{"compound": "Bi3SbTe6", "space_group": "R3m, No. 160", "system": "+1% equibiaxial strain in (001)", "method": "PBE+D3(BJ)", "lattice constant c [Å]": 59.70, "D_calc [g cm⁻³]": 7.538, "mean NN distance [Å]": 3.092, "distance from antimony to the closest atom in its first coordination shell [Å]": 3.029, "maximum distance from Sb to its first-shell neighbors [Å]": 3.173, "strain along the (001) plane normal [%]": -1.088}
{"compound": "Fe3Co4", "space_group": "R-3m, No. 166", "system": "+1.6% axial strain in the [11-20] direction", "method": "LDA", "lattice constant c [Å]": 40.84, "D_calc [g cm⁻³]": 9.895, "mean NN distance [Å]": 2.373, "distance from iron to the closest atom in its first coordination shell [Å]": 2.364, "maximum distance from Fe to its first-shell neighbors [Å]": 2.421, "average transverse strain [%]": -0.359}
{"compound": "ordered Hg0.5Zn0.5S", "space_group": "P3m1, No. 156", "system": "+0.5% equibiaxial strain in (10-10)", "method": "GGA-PBEsol", "lattice constant c [Å]": 6.611, "D_calc [g cm⁻³]": 6.145, "mean NN distance [Å]": 2.381, "distance from mercury to the closest atom in its first coordination shell [Å]": 2.512, "maximum distance from Hg to its first-shell neighbors [Å]": 2.523, "strain along the (10-10) plane normal [%]": -0.546}
{"compound": "hexagonal La2O2S", "space_group": "P-3m1", "system": "-1.2% biaxial strain in the (10-10) plane", "measured": "unstrained La2O2S (La2O3 type, P-3m1): c = 6.894 Å; unstrained La2O2S (P-3m1): density = 5.77 g/cm³", "method": "GGA-PBEsol", "lattice constant c [Å]": 6.789, "D_calc [g cm⁻³]": 5.995, "mean NN distance [Å]": 2.501, "distance from sulfur to the closest atom in its first coordination shell [Å]": 2.983, "maximum distance from S to its first-shell neighbors [Å]": 3.009, "strain along the (10-10) plane normal [%]": 1.086}
{"compound": "Co2CS", "space_group": "Pmn2_1, No. 31", "system": "-1% equibiaxial strain in (010)", "method": "GGA-PBE", "remark": "doubtful", "lattice constant c [Å]": 5.164}
{"compound": "GaVS4", "space_group": "Cmmm, No. 65", "method": "GGA-PBEsol", "remark": "doubtful", "lattice constant c [Å]": 3.381, "distance from gallium to the closest atom in its first coordination shell [Å]": 2.323}
{"compound": "KRbAu2O4", "space_group": "Amm2, No. 38", "method": "GGA-PBEsol", "lattice constant c [Å]": 12.03, "D_calc [g cm⁻³]": 5.874, "distance from rubidium to the closest atom in its first coordination shell [Å]": 2.732, "maximum distance from Rb to its first-shell neighbors [Å]": 2.912}
{"compound": "YScInN3", "space_group": "I4mm, No. 107", "system": "-3% equibiaxial strain in (100)", "method": "GGA-PBE", "lattice constant c [Å]": 13.74, "D_calc [g cm⁻³]": 6.357, "mean NN distance [Å]": 2.233, "distance from indium to the closest atom in its first coordination shell [Å]": 2.236, "maximum distance from In to its first-shell neighbors [Å]": 2.430, "strain along the (100) plane normal [%]": 1.835}
{"compound": "RuNiAl2", "space_group": "P4/mmm, No. 123", "system": "-1.5% axial strain in the [100] direction", "method": "GGA-PBEsol", "lattice constant c [Å]": 5.695, "D_calc [g cm⁻³]": 7.127, "mean NN distance [Å]": 2.528, "distance from nickel to the closest atom in its first coordination shell [Å]": 2.526, "maximum distance from Ni to its first-shell neighbors [Å]": 2.988, "average transverse strain [%]": 0.459}
{"compound": "NbOCl3 (niobium oxytrichloride)", "space_group": "P-42_1m, No. 113", "measured": "a = 10.896, c = 3.948 Å (X-ray diffraction)", "method": "r²SCAN+D3(BJ)", "remark": "doubtful", "lattice constant c [Å]": 3.880, "mean NN distance [Å]": 2.135, "distance from niobium to the closest atom in its first coordination shell [Å]": 1.783, "maximum distance from Nb to its first-shell neighbors [Å]": 1.783}
{"compound": "ordered Sn0.0625Ge0.0625Si0.875", "space_group": "P-42m, No. 111", "system": "-3% axial strain in the [100] direction", "method": "GGA-PBEsol", "lattice constant c [Å]": 11.13, "D_calc [g cm⁻³]": 2.930, "mean NN distance [Å]": 2.366, "distance from germanium to the closest atom in its first coordination shell [Å]": 2.376, "maximum distance from Ge to its first-shell neighbors [Å]": 2.376, "average transverse strain [%]": 0.918}
{"compound": "Na2Zn2CSe", "space_group": "P4mm, No. 99", "system": "-2.4% axial strain in the [001] direction", "method": "GGA-PBEsol", "remark": "doubtful", "lattice constant c [Å]": 6.880, "distance from sodium to the closest atom in its first coordination shell [Å]": 2.792, "maximum distance from Na to its first-shell neighbors [Å]": 3.006}